gamma-sodium fluoroberyllate; r2SCAN0; volume: 12.1 Å³/atom [measured: volume = 12.49 Å³/atom (diffraction)]
K<sub>4</sub>PtTe<sub>4</sub> in No. 47; optB86b-vdW; volume: 34.4 Å³/atom
MgTi2O4 in Fd-3m; r2SCAN; volume: 10.9 Å³/atom
GdFeNi5Si4 in Amm2; r2SCAN; volume: 12.6 Å³/atom
H<sub>2</sub>MnNiO<sub>4</sub> in No. 6; r2SCAN+U+rVV10; volume: 8.5 Å³/atom
BC<sub>2</sub>Sc in No. 38; r2SCAN; volume: 9.0 Å³/atom
Be<sub>2</sub>F<sub>6</sub>Mn in No. 121; r2SCAN+U; volume: 21.4 Å³/atom
iron sesquioxide in No. 12; r2SCAN+U; volume: 11.0 Å³/atom [measured: Fe2O3 (R-3c): volume = 10.04 Å³/atom (diffraction)]
BrFHg<sub>4</sub>O<sub>2</sub> in No. 1; r2SCAN+rVV10; volume: 22.4 Å³/atom
C<sub>2</sub>NV<sub>4</sub> in No. 15, ISPIN = 1; r2SCAN; volume: 9.8 Å³/atom
ordered Cs<sub>0.5</sub>K<sub>0.5</sub>MgF<sub>3</sub> in No. 225; HSE06; volume: 14.0 Å³/atom
AuH<sub>3</sub>Na<sub>2</sub> in No. 166; PBE; volume: 14.7 Å³/atom
phosphorus nitride imide in No. 1; r2SCAN; volume: 14.0 Å³/atom
BiCsO<sub>6</sub>RaTh in No. 216; r2SCAN; volume: 17.4 Å³/atom
Mn3AlC in Pm-3m; PBE; volume: 11.0 Å³/atom
BaPb<sub>3</sub> in No. 166; r2SCAN+rVV10; volume: 33.3 Å³/atom
Ca<sub>3</sub>Fe<sub>2</sub>O<sub>5</sub> in No. 44; r2SCAN+U; volume: 12.8 Å³/atom
barium zinc oxysulfide in No. 63; r2SCAN; volume: 19.6 Å³/atom [measured: volume = 19.47 Å³/atom (240 K, diffraction)]
thallium gallium sulfide in No. 140; r2SCAN+rVV10; volume: 23.3 Å³/atom
CCl<sub>2</sub>Gd<sub>2</sub> in No. 164; PBE; volume: 25.2 Å³/atom [measured: volume = 23.20 Å³/atom (diffraction)]
MnRhSe<sub>3</sub>Tl in No. 160; r2SCAN; volume: 23.4 Å³/atom
LiZrIrSn in F-43m; r2SCAN; volume: 16.8 Å³/atom
Ir3TeBr7 in P3m1; r2SCAN+rVV10; volume: 26.4 Å³/atom
B<sub>4</sub>CrV in No. 166; r2SCAN; volume: 7.8 Å³/atom